First-principles data

At the HSE06 hybrid DFT level, lanthanum incorporated on the barium sublattice in hexagonal BaPd5 [P6/mmm, #191] (1 of 6 replaced) shows a substitution energy of -1.6 eV. According to r2SCAN meta-GGA, a (100)-oriented tetragonal Al2OY4 surface [I4/mmm, #139] (d_slab = 9.1 Å) has a calculated band gap of 0.0 eV. At the HISS level, a (001)-oriented lacunar spinel GaSe8V4 surface [F-43m, #216] (d_slab = 15.1 Å) shows a largest spin moment on one atom of 2.048 μB. At the r2SCAN meta-GGA level, monoclinic ordered In0.5Ga0.5Te0.5S0.5 [Pm, #6] (remark: doubtful: it includes the strain energy of another functional's geometry) shows an energy of mixing from Ga2TeS and In2TeS in the R3m structure of 13.85 meV/atom. At the DFT (PBEsol) level, rhombohedral LaFeO3 [R-3c] shows a magnetic moment of 0.6 μB per atom. When LaFeO3 (orthorhombic perovskite, Pnma) is measured, the saturation moment per atom is 0.0088 μB (single crystal, in a saturating field, weak ferromagnetic moment of canted antiferromagnet). At the DFT (PBEsol) level, Mn2Ag2AlS6 [C2/m] shows a bulk modulus of 62 GPa. At the SevenNet-l3i5 (machine-learned potential) level, a neutral vacancy on the strontium sublattice in orthorhombic AsHLi2Sr [Cmcm, #63] (40 atoms per supercell, pure elements as reference) shows a formation energy of 2.3 eV. At the DFT-LDA level, neutral antisite lanthanum on the nickel sublattice (site 3 of 3) in tetragonal GaLa2Ni4Si3 [P-4m2, #115] (30 atoms per supercell, pure elements as reference) (remark: doubtful: it includes the strain energy of another functional's geometry) shows a formation energy of 2.0 eV. At the r2SCAN meta-GGA level, neutral antisite cobalt on the nickel sublattice in orthorhombic Co3Fe4Ni [Pmmm, #47] (32 atoms per supercell) shows a mean outward shift of the defect site's first shell of neighbours of 0.000 Å and a largest shift of a host atom of 0.088 Å. According to r2SCAN meta-GGA, orthorhombic Ni3Sn [Pmmn, #59] has a volume of 13 Å³ per atom. As measured, Ni3Sn (Fm-3m) has a volume of 13.37 Å³/atom (diffraction). According to RS-DDH, rutile-type nickel(II) fluoride has a calculated widest gap near the Fermi level of 6.441 eV, a calculated gap between filled and empty levels of 6.441 eV and a largest spin moment on one atom of 1.789 μB. As measured, it has a band gap of 9.0 eV and an ordered moment of 1.99 μB (for Ni, at a low temperature). According to DFT (PBEsol), monoclinic Ge4Hf4Ni [C2/m, #12] has a formation energy of -0.7 eV per atom. At the DFT (PBEsol) level, silicon incorporated on the indium sublattice in trigonal BaHInSn [P3m1, #156] (1 of 9 replaced) (remark: doubtful) shows a substitution energy of 0.5 eV. At the DD-RSH-CAM level, a neutral Be vacancy (site 2 of 4) in Be4CdZn3Te8 [P3m1] (48-atom cell) (remark: doubtful: the moment doesn't fit the electron count, so bands are partly filled on this k-mesh) shows a calculated widest gap near the Fermi level of 1.687 eV, a calculated gap between filled and empty levels of 0.000 eV, a net spin moment of the cell of 1 μB and a largest spin moment on one atom of 0.236 μB. At the DFT (PBEsol) level, a (010)-oriented orthorhombic Cu2GeSeTe2 surface [Imm2, #44] (d_slab = 12.3 Å) shows a surface energy of 0.4 J/m². At the r2SCAN meta-GGA level, a (110)-oriented tetragonal Ni4Si surface [I4/m, #87] (d_slab = 7.7 Å) shows a surface energy of 2.7 J/m².